Computed values

Compound  Space group  Case  Functional  Calculated VBM–CBM gap [eV]  experiment
Sr4Ca2SnGeSe8  C2/m  -  LDA  1.71  -
InGa2AlSb4  Fmm2  -  HSE06  0.83  -
tetragonal Gd2MoO6  I-42m  at p = 16 GPa  HSE06  4.58  Gd2MoO6 (C2/c) at ambient pressure: band gap 3.28 eV (powder, absorption edge from reflection spectrum)
monoclinic Y3PS2  C2/m  Immm-type ordering  r²SCAN  0.00  -
orthorhombic Sc5P4Se  Immm  at the lattice parameters of Sc5As4Se  LDA  0.00  -
Sc2AsTe  P63/mmc  -  HSE12  0.00  -
rhombohedral P  R-3m  +1.2% [0001] uniaxial strain  PBE0  4.42  unstrained P (black phosphorus): band gap 0.3 eV (multilayer)
thiourea phase V (CH4N2S)  -  at p = 6 GPa  r2SCAN+D3(BJ)  3.24  -
ZrO2  C2/m  -  HSE06@PBE  6.36  ZrO2 (phase not stated): band gap 5.8 eV (gate oxide)
triclinic C10H8Br2Cl2N2Pd  P-1  -  HSE06+D3(BJ)  4.19  -
tetragonal ordered Cs0.5Na0.5Br  P4/nmm  +0.75% isotropic strain within the (001) plane  N12-SX  5.02  -
α-B  R-3m  +0.8% uniaxial strain along [11-20]  TASK  1.52  unstrained B (phase not stated): band gap 1.53 eV (298 K)
K6Na6BiAs3  Cm  -  EV93  0.32  -
trigonal Rh3Zn2Sb  P-3m1  -  HSE12s  0.00  -
orthorhombic NiPtCuAl3  Pmm2  at p = 7.5 GPa  HSE06  0.00  -
tetragonal GeTe  I4/mmm  -  rVV10  0.00  GeTe (distorted rock salt, R3m): band gap 0.6 eV
monoclinic Na2AuGaF6  C2/m  at the lattice parameters of Ag2AuGaF6  optB88-vdW  2.65  -
Na4In4Po3Te  Cm  -  HSE06  0.00  -
ScNbO4  P-4m2  on the lattice of YNbO4  evGW0@r2SCAN  3.18  unstrained ScNbO4 (monoclinic wolframite-type, P2/c): band gap 4.8 eV (powder, UV-vis diffuse reflectance)
tetragonal Ti5TaSb2  P-4m2  +2% [001] uniaxial strain, lateral dimensions fixed  PBEsol  0.00  -
monoclinic Mg2Zn2CdSe4Te  Cm  R3m-ordered, unlike-pair fraction 20%  LDA  0.49  -
trirutile MgTa2O6  -  +3% [110] uniaxial strain, lateral dimensions fixed  r2SCAN+SOC  3.30  MgTa2O6 (P42/mnm): optical gap 4.28 eV (at an unstated temperature, from the absorption edge in transmission, on a single crystal)
tetragonal SrCuZnAs2  I-4m2  -  PBEsol  0.00  -
tetragonal HfNb2In  P4/mmm  -  r²SCAN  0.00  -